Crystal  Space group  System  measured  Method  Remark  Result
C4H9NO4Se  Pc  -  -  HSE06+D3  -  unit cell dimension a 7.170 Å; lattice constant b 4.886 Å; unit-cell parameter c 12.03 Å; volumetric mass density 1.901 g/cm³; ⟨dNN⟩ 1.152 Å; β angle of the conventional unit cell 117.4 degrees
Sn2Ge5Se7  R-3m  -1.5% biaxial strain in the (0001) plane  -  r²SCAN  -  unit cell dimension a 3.984 Å; unit-cell parameter c 70.74 Å; volumetric mass density 5.910 g/cm³; ⟨dNN⟩ 2.839 Å; distance from germanium to the closest atom in its first coordination shell 2.803 Å; maximum distance from Ge to its first-shell neighbors 2.811 Å
Hg2SO4  P2/c  -0.8% uniaxial strain along [010]  Hg2SO4 (P2/c): a = 6.277, b = 4.429, c = 8.36 Å (single crystal, 295 K, single-crystal X-ray diffraction, on the paper's own axes)  r2SCAN+D3(BJ)  -  unit cell dimension a 6.341 Å; lattice constant b 4.359 Å; unit-cell parameter c 8.397 Å; volumetric mass density 7.121 g/cm³; ⟨dNN⟩ 1.688 Å; distance from sulfur to the closest atom in its first coordination shell 1.457 Å
Al2Co2Y  I4/mmm  -  -  r²SCAN  -  unit cell dimension a 3.954 Å; unit-cell parameter c 10.12 Å; volumetric mass density 5.473 g/cm³; ⟨dNN⟩ 2.446 Å
ordered MnSe0.5Te0.5  Pmmn  +3% biaxial strain in the (001) plane  -  r²SCAN  not the ground state  unit cell dimension a 4.113 Å; lattice constant b 5.878 Å; unit-cell parameter c 7.879 Å; volumetric mass density 5.517 g/cm³; ⟨dNN⟩ 2.792 Å; distance from manganese to the closest atom in its first coordination shell 2.738 Å
β-Mg2SiO4  -  +2.4% biaxial strain in the (001) plane  Mg2SiO4 (Imma): a = 5.692, b = 11.46, c = 8.253 Å (diffraction, on the paper's own axes); unstrained Mg2SiO4 (wadsleyite, Imma): density 3.47 g/cm³  r²SCAN  -  unit cell dimension a 5.831 Å; lattice constant b 11.70 Å; unit-cell parameter c 8.093 Å; volumetric mass density 3.384 g/cm³; ⟨dNN⟩ 1.793 Å; distance from silicon to the closest atom in its first coordination shell 1.646 Å
Ni6InSb  P4/mmm  -  -  r²SCAN  -  unit cell dimension a 3.690 Å; unit-cell parameter c 7.377 Å; volumetric mass density 9.735 g/cm³; ⟨dNN⟩ 2.593 Å
Zn2OCl2  Fddd  -  -  HSE06  -  unit cell dimension a 6.645 Å; lattice constant b 9.987 Å; unit-cell parameter c 10.53 Å; volumetric mass density 4.140 g/cm³; ⟨dNN⟩ 2.172 Å; distance from chlorine to the closest atom in its first coordination shell 2.438 Å
BiGdNdSb3  C2/m  -  -  PBE+U  -  unit cell dimension a 6.183 Å; lattice constant b 6.293 Å; unit-cell parameter c 18.30 Å; β angle of the conventional unit cell 90.40 degrees
W2NbGe2Si4  Fmm2  -  -  r²SCAN  -  unit cell dimension a 4.631 Å; lattice constant b 8.036 Å; unit-cell parameter c 13.87 Å; volumetric mass density 9.244 g/cm³; ⟨dNN⟩ 2.639 Å
CuZnGa2In2O8  Pm  +2% uniaxial strain along [010]  -  r²SCAN  -  unit cell dimension a 5.746 Å; lattice constant b 3.431 Å; unit-cell parameter c 8.517 Å; volumetric mass density 6.336 g/cm³; ⟨dNN⟩ 1.972 Å; distance from oxygen to the closest atom in its first coordination shell 1.918 Å
ZnCdBeSe3  Imm2  -2.4% uniaxial strain along [010]  -  HSE06  -  unit cell dimension a 3.954 Å; lattice constant b 3.857 Å; unit-cell parameter c 17.65 Å; volumetric mass density 5.229 g/cm³; ⟨dNN⟩ 2.390 Å; distance from beryllium to the closest atom in its first coordination shell 2.278 Å
PdMnTe  R3m  -  -  PBEsol  -  unit cell dimension a 4.389 Å; unit-cell parameter c 10.81 Å; volumetric mass density 7.981 g/cm³; ⟨dNN⟩ 2.683 Å
ZnAuPt2Ba4  P-6m2  -  -  r²SCAN  -  unit cell dimension a 4.666 Å; unit-cell parameter c 16.76 Å; volumetric mass density 6.314 g/cm³; ⟨dNN⟩ 3.025 Å; distance from gold to the closest atom in its first coordination shell 2.694 Å; maximum distance from Au to its first-shell neighbors 2.694 Å
CsRb2Ag3As2  R-3m  -4.5% biaxial strain in the (0001) plane  -  HSE06  -  unit cell dimension a 6.044 Å; unit-cell parameter c 22.84 Å; volumetric mass density 5.359 g/cm³; ⟨dNN⟩ 2.957 Å; distance from arsenic to the closest atom in its first coordination shell 2.557 Å; maximum distance from As to its first-shell neighbors 2.557 Å
C8H9NSe  P-1  -  -  r2SCAN+D3(BJ)  -  unit cell dimension a 6.127 Å; lattice constant b 7.895 Å; unit-cell parameter c 8.519 Å; volumetric mass density 1.683 g/cm³; ⟨dNN⟩ 1.150 Å; distance from carbon to the closest atom in its first coordination shell 1.083 Å
GaCoGe  P4/nmm  -  -  PBEsol  -  unit cell dimension a 3.920 Å; unit-cell parameter c 5.455 Å; volumetric mass density 7.975 g/cm³; ⟨dNN⟩ 2.449 Å
Ru4Ag3  R-3m  -1% biaxial strain in the (0001) plane  -  r²SCAN  -  unit cell dimension a 2.718 Å; unit-cell parameter c 49.16 Å; volumetric mass density 11.53 g/cm³; ⟨dNN⟩ 2.619 Å; distance from ruthenium to the closest atom in its first coordination shell 2.546 Å; maximum distance from Ru to its first-shell neighbors 2.923 Å
PdCo3Fe  P-1  +1.5% uniaxial strain along [010]  -  PBEsol  -  unit cell dimension a 5.666 Å; lattice constant b 6.763 Å; unit-cell parameter c 6.715 Å; volumetric mass density 9.702 g/cm³; ⟨dNN⟩ 2.462 Å; distance from iron to the closest atom in its first coordination shell 2.426 Å
ordered Hg0.6Zn0.4Se  Cm  +1% uniaxial strain along [100]  -  r²SCAN  -  unit cell dimension a 14.16 Å; lattice constant b 4.198 Å; unit-cell parameter c 10.36 Å; volumetric mass density 7.003 g/cm³; ⟨dNN⟩ 2.524 Å; distance from mercury to the closest atom in its first coordination shell 2.665 Å
h-WO3  P6/mmm  -  a = 7.298, c = 3.899 Å (powder, diffraction); WO3 (P21/c): density 7.16 g/cm³  HSE06  -  unit cell dimension a 7.370 Å; unit-cell parameter c 3.790 Å; volumetric mass density 6.479 g/cm³; ⟨dNN⟩ 1.896 Å; distance from oxygen to the closest atom in its first coordination shell 1.895 Å; maximum distance from O to its first-shell neighbors 1.898 Å
PtRh2Mg6  P-3m1  -2% biaxial strain in the (0001) plane  -  r²SCAN  -  unit cell dimension a 4.416 Å; unit-cell parameter c 8.605 Å; volumetric mass density 6.247 g/cm³; ⟨dNN⟩ 2.648 Å; distance from platinum to the closest atom in its first coordination shell 2.573 Å; maximum distance from Pt to its first-shell neighbors 2.676 Å
AuK2Rb2Br2Cl  P2/m  +1.2% biaxial strain in the (001) plane  -  HSE06  -  unit cell dimension a 8.434 Å; lattice constant b 4.839 Å; unit-cell parameter c 8.284 Å; volumetric mass density 3.353 g/cm³; ⟨dNN⟩ 3.381 Å; distance from potassium to the closest atom in its first coordination shell 3.364 Å
CoMnYGe2  I-4m2  -  -  PBEsol  -  unit cell dimension a 3.912 Å; unit-cell parameter c 10.32 Å; volumetric mass density 7.319 g/cm³; ⟨dNN⟩ 2.493 Å
Bi2MgBa  I4/mmm  -  -  PBEsol  -  unit cell dimension a 4.649 Å; unit-cell parameter c 24.51 Å; volumetric mass density 7.269 g/cm³; ⟨dNN⟩ 3.209 Å
Lu2SSe2  Immm  -2% uniaxial strain along [001]  -  r²SCAN  -  unit cell dimension a 3.903 Å; lattice constant b 5.581 Å; unit-cell parameter c 11.78 Å; volumetric mass density 6.991 g/cm³; ⟨dNN⟩ 2.728 Å; distance from lutetium to the closest atom in its first coordination shell 2.696 Å
ScGdSi  I4/mmm  +1.5% biaxial strain in the (001) plane  unstrained ScGdSi (I4/mmm): a = 4.234, c = 15.443 Å (powder X-ray diffraction)  PBEsol  -  unit cell dimension a 4.230 Å; unit-cell parameter c 15.35 Å; volumetric mass density 5.572 g/cm³; ⟨dNN⟩ 2.915 Å; distance from gadolinium to the closest atom in its first coordination shell 3.025 Å; maximum distance from Gd to its first-shell neighbors 3.095 Å
Nb4TiN5  C2/m  at 12 GPa  -  r²SCAN  -  unit cell dimension a 10.23 Å; lattice constant b 3.016 Å; unit-cell parameter c 7.554 Å; volumetric mass density 8.008 g/cm³; ⟨dNN⟩ 2.127 Å; distance from titanium to the closest atom in its first coordination shell 2.064 Å
ordered CdSe0.25Te0.25S0.5  Amm2  +0.8% biaxial strain in the (100) plane  -  r²SCAN  -  unit cell dimension a 4.299 Å; lattice constant b 8.731 Å; unit-cell parameter c 12.29 Å; volumetric mass density 5.186 g/cm³; ⟨dNN⟩ 2.615 Å; distance from selenium to the closest atom in its first coordination shell 2.671 Å
Ni3SrB  Imma  -  -  r²SCAN  -  unit cell dimension a 4.990 Å; lattice constant b 7.415 Å; unit-cell parameter c 7.916 Å; volumetric mass density 6.225 g/cm³; ⟨dNN⟩ 2.220 Å
ZnCuPdSr  R3m  -  -  r²SCAN  -  unit cell dimension a 4.329 Å; unit-cell parameter c 15.85 Å; volumetric mass density 6.256 g/cm³; ⟨dNN⟩ 2.653 Å
BiOsCa2O6  R-3  -1% biaxial strain in the (0001) plane  -  HSE06  -  unit cell dimension a 5.797 Å; unit-cell parameter c 14.04 Å; volumetric mass density 7.013 g/cm³; ⟨dNN⟩ 2.070 Å; distance from oxygen to the closest atom in its first coordination shell 1.969 Å; maximum distance from O to its first-shell neighbors 1.969 Å